[GGA-PBEsol] AuPtW [P4/nmm]: cell volume per atom = 16 A^3/atom
[r²SCAN] Ag2SiSe3 [P2_1/c]: cell volume per atom = 24 A^3/atom
[r2SCAN+D3(BJ)] HfCaBr6 [Pmma]: cell volume per atom = 27 A^3/atom
[GGA-PBEsol] Hf2MnRh [Fm-3m]: cell volume per atom = 16 A^3/atom
[GGA-PBEsol] LiMgN [F-43m]: cell volume per atom = 10 A^3/atom
[GGA-PBEsol] Ba4C4BrCl [C2]: cell volume per atom = 26 A^3/atom
[r²SCAN] Pd2Ba3Ge4 [C2/m]: cell volume per atom = 27 A^3/atom
[r²SCAN] Sn3IrCa3 [C2/m]: cell volume per atom = 27 A^3/atom
[GGA-PBEsol] Pd4Cr [I4/m] (remark: not the ground state): cell volume per atom = 14 A^3/atom
[r²SCAN] BaPbTaNbO6 [I4/mmm]: cell volume per atom = 14 A^3/atom
[r²SCAN] orthorhombic CoMnSi [Pnma]: cell volume per atom = 12 A^3/atom [measured: volume 12.34 Å³/atom (diffraction)]
[r2SCAN+rVV10] LiSb3O4Cl2 [Amm2]: cell volume per atom = 16 A^3/atom